cubic gallium(III) phosphide, Al_Ga, 1 out of 16 by r2SCAN meta-GGA → cell parameter a 5.450 Å, average distance from the dopant site to its 4 nearest neighbors 2.361 Å, volume change per atom 0.080 %
Cs2S3 (Cmc21), As substituting for S (7-fold site), 5.56% As by DFT (PBEsol) → cell parameter a 7.603 Å, lattice parameter b 11.06 Å, lattice constant c 7.977 Å, average nearest-neighbor distance at the doped site 2.187 Å, volume change per atom 1.781 %
NiPtSi2 (Pmn2_1) by DFT (PBE) → cell parameter a 3.505 Å, lattice parameter b 5.410 Å, lattice constant c 5.857 Å, D_calc 9.268 g/cc, average nearest-neighbor distance 2.367 Å, smallest interatomic separation 2.363 Å
CoNiSi4 (P4/mmm), Au_Ni, 1 out of 4 by r2SCAN meta-GGA → cell parameter a 3.810 Å, lattice constant c 5.428 Å, average distance from the dopant site to its 8 nearest neighbors 2.484 Å, volume change per atom 3.955 %
Si2CGe (I-42d) by r2SCAN meta-GGA → cell parameter a 4.971 Å, lattice constant c 9.643 Å, D_calc 3.925 g/cc, average nearest-neighbor distance 2.049 Å, smallest interatomic separation 1.949 Å
AgRb2Sb (Cmcm), Mg_Ag, x_Mg = 25% by DFT (PBEsol) → cell parameter a 10.97 Å, lattice parameter b 8.570 Å, lattice constant c 6.321 Å, average distance from the dopant site to its 2 nearest neighbors 2.744 Å, volume change per atom 1.521 %
Al2LaO6Y (R32), Pb_Al, 1 out of 8 by r2SCAN meta-GGA → cell parameter a 5.412 Å, lattice constant c 13.22 Å, average distance from the dopant site to its 6 nearest neighbors 2.221 Å, volume change per atom 6.013 %
SrPd2As2 (I4/mmm), Ag substituting for Pd, 25% Ag by r2SCAN meta-GGA → cell parameter a 4.400 Å, lattice constant c 10.54 Å, average distance from the dopant site to its 4 nearest neighbors 2.645 Å, volume change per atom 2.332 %
hexagonal tungsten carbide (P-6m2), Mo_W, x_Mo = 25% by DFT (PBE) → cell parameter a 2.919 Å, lattice constant c 2.841 Å, average distance from the dopant site to its 6 nearest neighbors 2.206 Å, volume change per atom -0.300 %
C5WZr4 (R-3m), Ta_Zr (site 1 of 2), 1 out of 16 by DFT (PBE) → cell parameter a 3.273 Å, lattice constant c 39.97 Å, average distance from the dopant site to its 6 nearest neighbors 2.264 Å, volume change per atom -0.530 %
AgCoCu (P3m1) by DFT (PBEsol) (remark: not the ground state) → cell parameter a 2.639 Å, lattice constant c 6.454 Å, D_calc 9.824 g/cc, average nearest-neighbor distance 2.531 Å, smallest interatomic separation 2.477 Å
BiMn2Sb (P-6m2) by DFT (PBE) → cell parameter a 4.205 Å, lattice constant c 5.700 Å, D_calc 8.384 g/cc, average nearest-neighbor distance 2.784 Å, smallest interatomic separation 2.752 Å
Pt2S2Se4Ti (P3m1) by PBE+D3(BJ) → cell parameter a 3.631 Å, lattice constant c 15.47 Å
FeMnNi2 (I-4m2) by DFT (PBE) → cell parameter a 3.553 Å, lattice constant c 7.487 Å, D_calc 8.019 g/cc, average nearest-neighbor distance 2.512 Å, smallest interatomic separation 2.512 Å
TiS3 (P21/m) by PBE+D3(BJ) → cell parameter a 4.898 Å, lattice parameter b 3.375 Å, lattice constant c 8.667 Å, D_calc 3.366 g/cc, average nearest-neighbor distance 2.247 Å, conventional-cell β 97.17 ° [observed: a = 4.948, b = 3.379, c = 8.748 Å (single crystal, single-crystal X-ray diffraction, on the paper's own axes), density = 3.25 g/cm³ (x-ray)]
Bi2TiWO8 (C2), N substituting for O (site 4 of 4), 6.25% N by DFT (PBE) → cell parameter a 7.243 Å, lattice parameter b 11.62 Å, lattice constant c 5.128 Å, average nearest-neighbor distance at the doped site 1.982 Å, volume change per atom 3.535 %